Calculated properties

Task: estimate the Stillinger-Weber (force field) result for Se$_7$TeZn$_8$ in No. 160 (uniaxially strained by -1.5% along [0001]).
Answer: atomic volume 23 Å3/atom

Q: What does WC give for rock-salt KBr in Fm-3m?
A: The atomic volume is 36 Å3/atom.
Experimentally, it has a volume of 35.94 Å³/atom (diffraction).

Q: What does PBEsol give for AgCuSe$_3$Sn in No. 8 (uniaxially strained by +0.75% along [100])?
A: The atomic volume is 25 Å3/atom.

Q: What does PET-OMat-S (machine-learned potential) give for Ge$_2$N$_2$O in No. 36 (at p = 4 GPa)?
A: The atomic volume is 13 Å3/atom.
Experiment gives Ge2N2O (Cmc21) at ambient pressure a volume of 13.68 Å³/atom (diffraction).

Task: estimate the PBE result for Sr2TiSnO6 in P4/m.
Answer: atomic volume 13 Å3/atom

Q: What does GFN1-xTB (tight binding) give for Ge5Si9 in C2?
A: The atomic volume is 23 Å3/atom.

Q: What does GFN1-xTB (tight binding) give for rock-salt indium arsenide in No. 225 (uniaxially strained by -0.8% along [110])?
A: The atomic volume is 20 Å3/atom.
Experimentally, unstrained InAs (F-43m) has a volume of 27.79 Å³/atom (diffraction).

Q: What does PET-OMat-S (machine-learned potential) give for GaAl2N2Sb in P3m1?
A: The atomic volume is 16 Å3/atom.

Task: estimate the PET-OMAD-S (machine-learned potential) result for MgAg2 in C2/c.
Answer: atomic volume 17 Å3/atom

Q: What does LDA give for HgSe in P3221 (remark: doubtful: it relaxed to a cell whose proportions differ from the given one's by over 8%)?
A: The atomic volume is 23 Å3/atom.
Experiment gives HgSe (F-43m) a volume of 28.15 Å³/atom (diffraction).

Task: estimate the PET-OMat-S+D3(BJ) (machine-learned potential) result for Cs2SrGeI6 in P4/mmm (at 1.5 GPa).
Answer: atomic volume 43 Å3/atom

Q: What does r2SCAN give for Na$_4$O$_9$P$_2$Ti in No. 67?
A: The atomic volume is 13 Å3/atom.